| Compound | Symmetry | Functional | Result | experiment |
|---|---|---|---|---|
| Ba2PbPuS5 | Cmc21, no. 36 | r2SCAN+rVV10 | total magnetic moment per atom 0.0 μ_B/atom | - |
| CaN2Sn | Pna21, no. 33 | HSE06 hybrid DFT | calculated VBM–CBM gap 2.5 eV | CaN2Sn (R-3m): band gap = 2.3 eV (UV-vis diffuse reflectance) |
| BiCu4P10 | R3m, no. 160 | r2SCAN meta-GGA | mean imaginary dielectric constant ε₂ due to interband transitions at wavelengths of 800 to 2500 nm 9.9 | - |
| HfZr3Ge2C2 | P3m1 | r2SCAN meta-GGA | avg. Bader charge (Hf) 1.74 e; avg. Bader charge (Zr) 1.66 e; avg. Bader charge (Ge) -1.17 e; avg. Bader charge (C) -2.19 e | - |
| YAuSe2 | Ima2 | r2SCAN meta-GGA | enthalpy of formation -1.3 eV per atom | - |
| MgRh6W | P4/mmm, no. 123 | r2SCAN meta-GGA | mean atoms-in-molecules (AIM) basin volume for Mg 5.0 Å3; mean atoms-in-molecules (AIM) basin volume for W 12.8 Å3; mean atoms-in-molecules (AIM) basin volume for Rh 15.9 Å3 | - |
| CuPd2Pt3 | C2/c, no. 15 | r2SCAN meta-GGA | volume 15 Å³ per atom | - |
| GaInSe2Te2Zn | P1, no. 1 | r2SCAN+rVV10 | magnitude of the In quadrupole coupling constant 13.7 MHz; highest ν_NQR(In) 2.23 MHz; EFG tensor eigenvalue V_zz for Ga 0.78 ×10²¹ V/m²; Ga quadrupolar asymmetry parameter η_Q 0.51; magnitude of the Ga quadrupole coupling constant 3.23 MHz; highest ν_NQR(Ga) 1.68 MHz | - |